With PBEsol, we obtain for Al4As2PSb (Pm) a computed electronic band gap of 0.66 eV.
With PBEsol, we obtain for the (100) surface of rutile SnO2 (P42/mnm) (4.8 Å film) a computed electronic band gap of 1.88 eV. When bulk SnO2 (rutile, P42/mnm) is measured, the band gap is 3.6 eV (direct, low temperature).
With LDA, we obtain for the (100) face of CaMnSi (P4/nmm, #129) (3.9 Å thick film) a computed electronic band gap of 0.00 eV.
Calculations on ScIn2AlN4 (P2/m) with GW (G₀W₀@PBEsol) yield a computed electronic band gap of 1.70 eV.
Calculations on AlInCO (P3m1, #156) with HSE06 yield a computed electronic band gap of 0.00 eV.
Calculations on AlInB₆N₈ (Cm, #8) with HSE06@PBE yield a computed electronic band gap of 3.35 eV.
With PBE, we obtain for NbVC (P3m1, #156) a computed electronic band gap of 0.00 eV.
With HSE06@PBE, we obtain for the (010) surface of fergusonite YNbO4 (C2/c) (16.4 Å film) a computed electronic band gap of 5.43 eV. When YNbO4 (C2/c) is measured, the optical gap is 4.4 eV (at an unstated temperature, from Tauc plots of transmittance, on a single crystal).
With HSE06@PBE, we obtain for baddeleyite-type TaNO a computed electronic band gap of 3.30 eV. In experiments on it, the optical gap is 2.4 eV (at an unstated temperature, by diffuse reflectance).
With revPBE+D3(BJ), we obtain for Cd₂SSe (P3m1, #156) a computed electronic band gap of 0.79 eV.
With LAK, we obtain for the (110) face of CsCl-type rubidium chloride (16.5 Å thick film) a computed electronic band gap of 5.17 eV. When bulk RbCl (rocksalt, Fm-3m) is measured, the band gap is 8.2 eV (80 K, direct, Γ15(3/2)-Γ1 interband threshold, optical absorption).
With LDA, we obtain for chalcopyrite zinc tin diphosphide (I-42d, #122) a computed electronic band gap of 0.69 eV. As measured, it has a band gap of 1.45 eV (chalcopyrite).
With HSE06@PBE, we obtain for the (001) face of ZrNF (zirconium nitride fluoride) (P2₁/c, #14) (10.6 Å thick film) a computed electronic band gap of 2.45 eV.
With LDA, we obtain for the (010) surface of PdAuSn8 (C222) (17.3 Å film) a computed electronic band gap of 0.00 eV.
Calculations on the (010) face of LiCaN (Pnma, #62) (5.4 Å thick film) with HSE06@PBE yield a computed electronic band gap of 1.49 eV.
With vdW-DF-cx, we obtain for the (11-20) face of Ti₂SeS (P-6m2, #187) (9.8 Å thick film) a computed electronic band gap of 0.00 eV.
Calculations on a (0001) thin film of LaCl₃ (lanthanum trichloride) (thickness ~9 Å, F replacing the outermost Cl atoms) with PBE yield a computed electronic band gap of 4.21 eV.
Calculations on the (010) face of GeSiO₄ (Cmmm, #65) (12.3 Å thick film) with HSE06@PBE yield a computed electronic band gap of 4.37 eV.
With mBJ, we obtain for BaSrZr₂O₆ (Amm2, #38) a computed electronic band gap of 4.28 eV.
Calculations on the (100) face of K₂HgO₂ (I4/mmm, #139) (5.8 Å thick film) with PBEsol yield a computed electronic band gap of 0.57 eV.
Calculations on a (110) thin film of GaBi (gallium bismide) (thickness ~9 Å, Sb replacing the outermost Bi atoms) with HSEsol yield a computed electronic band gap of 0.69 eV.
Calculations on the (111) surface of vacancy-ordered double perovskite K2PtBr6 (Fm-3m) (18.3 Å film) with HSE06@PBE yield a computed electronic band gap of 2.27 eV.
With HSE06@PBE, we obtain for In2Al3GaN6 (Cm) a computed electronic band gap of 2.67 eV.
With HSE06@PBE, we obtain for the (10-10) face of AlN (aluminium nitride) (5.4 Å thick film) a computed electronic band gap of 3.74 eV. Measurements on bulk AlN (wurtzite, P63mc) find a band gap of 6.2 eV (298 K).